Calculations on FePt2Pd in P4/mmm (on the lattice of FePt2Ni) with EAM (force field) yield a lowest optical phonon at the zone centre (negative if imaginary) of 120.2 cm⁻¹.
Calculations on hcp Ti (biaxially strained by +0.8% in the (0001) plane) with PBE yield a lowest optical phonon at the zone centre (negative if imaginary) of 128.0 cm⁻¹.
Calculations on GeBi$_2$Sb$_2$S$_7$ in P3m1 with rVV10 yield a lowest optical phonon at the zone centre (negative if imaginary) of -45.70 cm⁻¹.
Calculations on Sn$_3$Ge in P$\bar{4}$m2 with PET-OMAD-S (machine-learned potential) yield a lowest optical phonon at the zone centre (negative if imaginary) of 39.40 cm⁻¹.
Calculations on ZnO in F$\bar{4}$3m (biaxially strained by -1.5% in the (110) plane) with PBEsol yield a lowest optical phonon at the zone centre (negative if imaginary) of 390.1 cm⁻¹.
Calculations on 4H-SiC in P63mc (+1.2% biaxial strain in the (0001) plane) with PBE yield a lowest optical phonon at the zone centre (negative if imaginary) of 190.8 cm⁻¹ and a mean electronic relative permittivity of 7.183. In experiments on unstrained SiC (4-layer polytype, P63mc), the electronic permittivity is 6.56 (in the basal plane, long-wavelength limit of Cauchy fit to measured indices).
With MACE-MPA-0 (machine-learned potential), we obtain for Li$_2$RhInO$_4$ in P$\bar{3}$m1 a lowest optical phonon at the zone centre (negative if imaginary) of -130.7 cm⁻¹.
With r²SCAN, we obtain for CaSi2 in P-3m1 (on the lattice of BaSi2) (remark: doubtful: differences from other cells or methods may come from unequal k-meshes, smearings or other settings) a lowest optical phonon at the zone centre (negative if imaginary) of 116.8 cm⁻¹.
With PET-OMat-S (machine-learned potential), we obtain for HfTaNb$_2$N$_4$ in C2/m a lowest optical phonon at the zone centre (negative if imaginary) of 21.43 cm⁻¹.
Calculations on Na$_2$PbO$_2$ in P2$_1$2$_1$2$_1$ with PBEsol yield a lowest optical phonon at the zone centre (negative if imaginary) of 38.06 cm⁻¹.
With r²SCAN, we obtain for hexagonal close-packed Re a lowest optical phonon at the zone centre (negative if imaginary) of 21.20 cm⁻¹.
Calculations on Sn$_2$GeSi in P3m1 with GFN1-xTB (tight binding) yield a lowest optical phonon at the zone centre (negative if imaginary) of 25.53 cm⁻¹.
With Tersoff (force field), we obtain for 4H-Ge (biaxially strained by +0.75% in the (10$\bar{1}$0) plane) a lowest optical phonon at the zone centre (negative if imaginary) of 75.17 cm⁻¹.
Calculations on paraelectric LiTaO$_3$ (-2.25% [1$\bar{1}$00] uniaxial strain, lateral dimensions fixed) with SevenNet-l3i5 (machine-learned potential) yield a lowest optical phonon at the zone centre (negative if imaginary) of -164.3 cm⁻¹.
Calculations on Cs$_2$Pb$_2$Cl$_3$I$_3$ in P$\bar{4}$m2 with MACE-MPA-0 (machine-learned potential) yield a lowest optical phonon at the zone centre (negative if imaginary) of -88.74 cm⁻¹.
Calculations on InGaS$_2$ in P$\bar{6}$m2 (-3% axial strain in the [0001] direction) with PBE+D3(BJ) yield a lowest optical phonon at the zone centre (negative if imaginary) of 30.98 cm⁻¹.